Computed values

TaSTe (No. 187) was studied in PBEsol (remark: doubtful: it includes the strain energy of another functional's geometry), where its ΔHf equals -0.69 eV atom⁻¹.
Mn6SnGeC2 (P4/mmm) (+1% uniaxial strain along [001]) was studied in PBE, where its a-axis length equals 3.840 Å, its unit cell dimension c equals 7.777 Å, its density equals 7.893 g/cm3, its ⟨dNN⟩ equals 2.080 Å, its minimum first-shell coordination distance d_min of Sn equals 2.715 Å and its distance from tin to the furthest atom in its first coordination sphere equals 2.806 Å.
FeNiSbCl (No. 156) was studied in PET-OMat-S (machine-learned potential), where its mean atomic volume equals 18.0 Å^3/atom.
Within PET-OMat-S (machine-learned potential), Hg2SeTe (No. 156) is found to have a modulus of rigidity (Hill average) of 13.09 GPa, an E_VRH of 34.98 GPa, a C11 of 53.71 GPa, a C12 of 29.62 GPa, a C13 of 22.60 GPa and a C33 of 62.91 GPa.
CuPt-ordered Ga2PAs (uniaxial strain ∥ [11-20]: +1%) was studied in PET-OMAD-S (machine-learned potential), where its E_strained − E_unstrained equals 0.638 meV atom⁻¹ and its longitudinal stress in uniaxial tension (+) or compression (−) equals 0.999 GPa.
KLaSn2O6 (P4/mmm) (+2% uniaxial strain along [001]) was studied in HSE06@PBE, where its computed energy gap equals 2.98 eV.
Within PBEsol, MoNb2N3 (No. 164) (remark: doubtful: it includes the strain energy of another functional's geometry) is found to have a ΔHf of -1.06 eV atom⁻¹.
Within MACE-MPA-0 (machine-learned potential), Pd2Ni6GeSi7 (No. 6) (uniaxial strain ∥ [010]: -0.75%) is found to have a mean atomic volume of 12.9 Å^3/atom.
Within MACE-MPA-0 (machine-learned potential), Cs5Cl3Br2 (No. 65) (uniaxial strain ∥ [010]: +1%) is found to have a mean atomic volume of 39.2 Å^3/atom.
sodium ferrite (No. 12) ((001)-plane biaxial strain: +1%) was studied in AM05, where its largest atomic spin magnetic moment equals 3.620 Bohr magnetons, its E_strained − E_unstrained equals 1.962 meV atom⁻¹ and its avg. in-plane stress (+ = tension) equals 2.892 GPa. When unstrained NaFeO2 (β, Pna21) is measured, the ordered moment is 4.2 μB (for Fe, 290 K).
Within WC, PtCoGe2 (No. 26) (remark: doubtful: it includes the strain energy of another functional's geometry) is found to have a ΔHf of -0.43 eV atom⁻¹.
Within r2SCAN+D3(BJ), Mo2S3Te (No. 156) is found to have a mean atomic volume of 19.5 Å^3/atom.
Within PBE, Cs2BaSnBr5Cl (Amm2) is found to have a hole effective mass (harmonic mean over directions) of 0.345 m₀.
Within PBE+D3(BJ), ZrTiS4 (No. 164) is found to have an a-axis length of 3.509 Å, a unit cell dimension c of 11.21 Å, a density of 3.713 g/cm3 and a ⟨dNN⟩ of 2.488 Å.
Within SevenNet-l3i5 (machine-learned potential), InAlO3 (No. 140) (remark: without LO-TO splitting) is found to have an ω_max(Γ) of 852 cm^-1.
Cd2ZnS2Se (No. 119) ((001)-plane biaxial strain: +0.5%) was studied in Stillinger-Weber (force field), where its E_strained − E_unstrained equals 0.421 meV atom⁻¹ and its avg. in-plane stress (+ = tension) equals 0.558 GPa.
Within WC, strontium hafnium oxide (No. 74) ((001)-plane biaxial strain: -1.5%) is found to have an E_strained − E_unstrained of 5.964 meV atom⁻¹ and an avg. in-plane stress (+ = tension) of -4.772 GPa.
Within MACE-MPA-0 (machine-learned potential), Mo9PtNiCu (No. 99) ((001)-plane biaxial strain: +2.4%) is found to have a mean atomic volume of 15.0 Å^3/atom.
Within PET-OMat-S (machine-learned potential), Rh5Ni (No. 187) is found to have a C44 of 54.15 GPa, a polycrystalline Poisson's ratio ν (Hill average) of 0.336, a speed of sound (longitudinal, polycrystalline) of 5.407 km s⁻¹, a polycrystalline transverse sound velocity of 2.685 km s⁻¹ and a Debye temperature from elastic wave velocities of 375.3 K.
InGaAlSb3 (No. 156) was studied in PBEsol (remark: without LO-TO splitting), where its ω_max(Γ) equals 313 cm^-1.
Within PBE, Zr3Mn3Bi2 (No. 155) (keeping the Zr3Mo3Bi2 lattice) is found to have a ⟨dNN⟩ of 2.769 Å and a mean bond length between the Mn site and its 14 nearest neighbours of 3.181 Å.
Within PBE, RuAg (No. 65) (under 3 GPa pressure) is found to have a computed energy gap of 0.00 eV.
Ca2NbSnO6 (P4/mmm) was studied in SevenNet-l3i5 (machine-learned potential) (remark: without LO-TO splitting), where its ω_max(Γ) equals 678 cm^-1.
silicon(IV) sulfide (No. 205) was studied in LDA, where its computed energy gap equals 0.00 eV.
Within PBE0@PBE, InGaSe2 (R3m) (+4.5% uniaxial strain along [1-100], other dimensions held) (remark: doubtful: a single step from semilocal orbitals may not be sound here) is found to have a computed energy gap of 1.02 eV.
4H-Ge (P63/mmc) (+1% biaxial strain in the (0001) plane) was studied in PET-OMAD-S (machine-learned potential) (remark: without LO-TO splitting), where its ω_max(Γ) equals 278 cm^-1. Experimentally, unstrained Ge (diamond cubic, Fd-3m) has a highest zone-centre phonon of 300.5 cm⁻¹ (300 K, micro-Raman spectroscopy).
BaTiO3 (Amm2) (-2.4% biaxial strain in the (001) plane) was studied in PBE, where its E_strained − E_unstrained equals 15.80 meV atom⁻¹ and its avg. in-plane stress (+ = tension) equals -8.035 GPa.
hafnium zirconate (No. 88) (under +4.5% shear between [110] and [001]) was studied in PBE, where its ⟨dNN⟩ equals 2.063 Å, its minimum first-shell coordination distance d_min of Hf equals 2.076 Å and its distance from hafnium to the furthest atom in its first coordination sphere equals 2.098 Å.
HfTaNbC3 (No. 156) was studied in MACE-MPA-0 (machine-learned potential), where its wavenumber of the lowest-lying optical phonon at the Brillouin zone centre (negative if imaginary) equals 104.7 cm^-1.
HgCd3S2Se2 (No. 156) (+3% (0001) biaxial strain, out-of-plane dimension fixed) was studied in PBEsol, where its computed energy gap equals 0.15 eV.
Within optB86b-vdW, SrGeMoO6 (No. 149) ((11-20)-plane biaxial strain: -2.25%) is found to have a computed lowest direct band-gap energy E_dir of 1.935 eV.
Li2Ni3Ga (R-3m) (+2% biaxial strain in the (10-10) plane, other dimensions held) was studied in PBEsol (remark: doubtful), where its E_strained − E_unstrained equals 7.447 meV atom⁻¹.